According to PBEsol ΔSCF, scaled to measurement, C1 Gd2 O5 in #63 has a predicted lowest Ce³⁺ 4f → 5d excitation energy of 3.28 eV.
According to r2SCAN+U ΔSCF, scaled to measurement, Hf1 La2 Mg1 O6 in #148 has a predicted lowest Ce³⁺ 4f → 5d excitation energy of 3.72 eV.
At the r2SCAN+U ΔSCF, scaled to measurement level, Al1 O6 Y3 in #36 shows a predicted lowest Ce³⁺ 4f → 5d excitation energy of 3.02 eV.
According to r2SCAN+U ΔSCF, scaled to measurement, Ba1 Li2 S2 in #164 has a predicted lowest Ce³⁺ 4f → 5d excitation energy of 2.84 eV.
At the r2SCAN+U ΔSCF, scaled to measurement level, O12 Y4 Zr3 in #2 shows a predicted lowest Ce³⁺ 4f → 5d excitation energy of 2.86 eV.
At the r2SCAN+U ΔSCF, scaled to measurement level, Cs2CaH4 in I4/mmm shows a predicted lowest Ce³⁺ 4f → 5d excitation energy of 2.30 eV.
At the r2SCAN+U ΔSCF, scaled to measurement level, Al1 Ba1 La1 O4 in #19 shows a predicted lowest Ce³⁺ 4f → 5d excitation energy of 3.25 eV.
According to r2SCAN+U ΔSCF, scaled to measurement, He1 Hf2 Lu2 O7 in #227 has a predicted lowest Ce³⁺ 4f → 5d excitation energy of 3.46 eV.
At the PBEsol ΔSCF, scaled to measurement level, Ba2 Se4 Si1 in #11 shows a predicted lowest Ce³⁺ 4f → 5d excitation energy of 3.20 eV.
According to r2SCAN+U ΔSCF, scaled to measurement, Ba1 La2 O5 Zn1 in #140 has a predicted lowest Ce³⁺ 4f → 5d excitation energy of 2.71 eV.
At the r2SCAN+U ΔSCF, scaled to measurement level, Ba2 Ca2 O11 P2 Se1 in #14 (site: Ba2) (remark: in a strongly distorted host) shows a predicted lowest Ce³⁺ 4f → 5d excitation energy of 3.89 eV.
At the PBEsol ΔSCF, scaled to measurement level, Y2MgS4 in Pnma shows a predicted lowest Ce³⁺ 4f → 5d excitation energy of 2.74 eV.
According to r2SCAN+U ΔSCF, scaled to measurement, Ca5Si2O8(SO4) in Pnma has a predicted lowest Ce³⁺ 4f → 5d excitation energy of 3.62 eV.
At the r2SCAN+U ΔSCF, scaled to measurement level, Cs2LiLuCl6 in Fm-3m shows a predicted lowest Ce³⁺ 4f → 5d excitation energy of 3.59 eV.
According to PBEsol ΔSCF, scaled to measurement, Sr3Ga3Ge2SbO14 in P321 has a predicted lowest Ce³⁺ 4f → 5d excitation energy of 3.46 eV.
According to r2SCAN+U ΔSCF, scaled to measurement, Ca1 Gd1 O12 P3 Th1 in #1 has a predicted lowest Ce³⁺ 4f → 5d excitation energy of 4.31 eV.
According to r2SCAN+U ΔSCF, scaled to measurement, BaTh(PO4)2 in C2/c has a predicted lowest Ce³⁺ 4f → 5d excitation energy of 4.61 eV.
At the r2SCAN+U ΔSCF, scaled to measurement level, Ba2 Nb2 O7 in #12 shows a predicted lowest Ce³⁺ 4f → 5d excitation energy of 3.62 eV.
According to r2SCAN+U ΔSCF, scaled to measurement, Ca3 O7 Si2 in #46 has a predicted lowest Ce³⁺ 4f → 5d excitation energy of 3.39 eV.
According to r2SCAN+U ΔSCF, scaled to measurement, La2Zr2O7 pyrochlore has a predicted lowest Ce³⁺ 4f → 5d excitation energy of 3.40 eV.
According to r2SCAN+U ΔSCF, scaled to measurement, K1 Lu1 Se2 in #166 has a predicted lowest Ce³⁺ 4f → 5d excitation energy of 2.39 eV.
At the r2SCAN+U ΔSCF, scaled to measurement level, SrGa2S4 in Fddd shows a predicted lowest Ce³⁺ 4f → 5d excitation energy of 3.00 eV.
At the PBEsol ΔSCF, scaled to measurement level, Ca2 O4 Zr1 in #55 shows a predicted lowest Ce³⁺ 4f → 5d excitation energy of 2.80 eV.
According to r2SCAN+U ΔSCF, scaled to measurement, O8 Si2 Sr2 Ti1 in #100 has a predicted lowest Ce³⁺ 4f → 5d excitation energy of 3.62 eV.